First-principles data

DFT (PBEsol) gives GaNbO₄ (gallium niobate) (#12) ((001)-plane biaxial strain: +0.75%) a lowest optical phonon at the zone centre (negative if imaginary) of 101.7 cm⁻¹, a mean electronic relative permittivity of 4.594 and a long-wavelength refractive index (mean over directions) of 2.143.
PET-OMat-S (machine-learned potential) gives hcp cobalt (+3% shear, axes [11̄00] and [0001]) a lowest optical phonon at the zone centre (negative if imaginary) of 149.9 cm⁻¹.
r2SCAN meta-GGA gives ordered Sn₀.₁Si₀.₃Ge₀.₆ (#8) (+3.38% shear, axes [010] and [100]) (remark: without LO-TO splitting) a highest zone-center phonon of 399 cm-1.
r2SCAN meta-GGA predicts that Sn4SiGe5 (Imm2) (-2% biaxial strain in the (010) plane) has a longest distance from Si to its first shell of neighbours of 2.475 Å and a strain normal to the (010) plane of 1.388 %.
MACE-MPA-0 (machine-learned potential) predicts that Ag3Pt5 (Amm2) (on the lattice of Ag3Au5) has a lowest optical phonon at the zone centre (negative if imaginary) of 34.19 cm⁻¹.
HSE06 hybrid DFT predicts that ScCu₂Al (#225) has a formation energy of -0.45 eV/atom.
HSE06 hybrid DFT predicts that CdHgO2 (P63/mmc) has a formation energy of -0.70 eV/atom.
HISS gives La₃BiSe₃ (#12) a volume of 36.7 Å³/atom.
r2SCAN meta-GGA gives ordered InP₀.₆As₀.₄ (#44) a hole mass (harmonic mean over directions) of 0.114 m_e.
PET-OMat-S (machine-learned potential) predicts that RePt8 (I4/mmm) has a shear modulus (Hill average) of 76.53 GPa, a Young's modulus (Hill average) of 208.3 GPa, an elastic constant C11 of 348.3 GPa, an elastic constant C12 of 181.7 GPa, an elastic constant C13 of 214.1 GPa and an elastic constant C33 of 326.6 GPa.
r2SCAN meta-GGA predicts that LiTlCl₂ (#63) ((010)-plane biaxial strain: -1.5%) (remark: without LO-TO splitting) has a highest zone-center phonon of 382 cm-1.
HSE06 hybrid DFT predicts that Al3PSb2 (P3m1) (at 1.5 GPa) has a calculated band gap of 1.06 eV.
r2SCAN meta-GGA gives TlMgAlCl₆ (#149) a formation energy of -1.78 eV/atom.
DFT (PBEsol) predicts that BeMg2Zn2Te5 (R3m) has an elastic Debye temperature of 208.6 K.
DSH+SOC predicts that Sn₂Ge₂Se₃Te (#6) has a calculated band gap of 0.61 eV.
PET-OMat-S (machine-learned potential) predicts that HfZrSi (#46) has a bulk modulus of 129 GPa.
DFT-LDA gives Li2BaCaAs2 (P-3m1) (remark: without LO-TO splitting) a highest zone-center phonon of 405 cm-1.
When CS14 (R-3m) at ambient pressure is measured, the volume is 25.30 Å³/atom (diffraction). vdW-DF-cx gives CS14 (R-3m) (at 1.5 GPa) a volume of 22.4 Å³/atom.
DFT (PBEsol) gives Be2Mg2STe3 (P-4m2) a shear modulus (Hill average) of 17.68 GPa, a Young's modulus (Hill average) of 47.58 GPa, an elastic constant C11 of 85.78 GPa, an elastic constant C12 of 22.93 GPa and an elastic constant C13 of 40.67 GPa.
HSE12s predicts that In2SbP (P-4m2) has a calculated band gap of 0.36 eV.
DFT (PBEsol) predicts that SrMgNI (#187) has a lowest optical phonon at the zone centre (negative if imaginary) of 43.42 cm⁻¹, a mean electronic relative permittivity of 6.367 and a long-wavelength refractive index (mean over directions) of 2.523.
r2SCAN meta-GGA predicts that Mg₂SnSe₄ (#121) has a static dielectric constant of 7.5.
r2SCAN meta-GGA predicts that TiNiCuZn (F-43m) has an electron-phonon coupling constant λ of 0.591 and an electrons' mean free path at 300 K of 2.354 nm.
r2SCAN+rVV10 gives InGeAsS (#156) a hole mass (harmonic mean over directions) of 0.307 m_e.
TASK gives TiSi3C4 (P-4m2) a hole mass (harmonic mean over directions) of 0.555 m_e.
DFT (PBEsol) predicts that InGa₃Al₂N₆ (#25) has a calculated band gap of 1.43 eV.
DFT (PBEsol) gives Ba₂NCl (#166) a calculated band gap of 0.90 eV.
rSCAN gives Cs₂K₂ZnBiP (#160) a hole mass (harmonic mean over directions) of 1.404 m_e.
r2SCAN meta-GGA gives Pb2HgZn3Te6 (P3m1) a hole mass (harmonic mean over directions) of 0.271 m_e.
DFT-LDA gives SrLaAg₂Sn₂ (#164) a density of states within about 0.2 eV of the Fermi level of 0.570 states/eV per atom.
DFT-LDA gives KCaI₂Br (#1) (remark: doubtful) a hole mass (harmonic mean over directions) of 1.501 m_e.
HSE06+D3 predicts that ordered GaTe₀.₅S₀.₅ (#164) has a calculated band gap of 1.52 eV.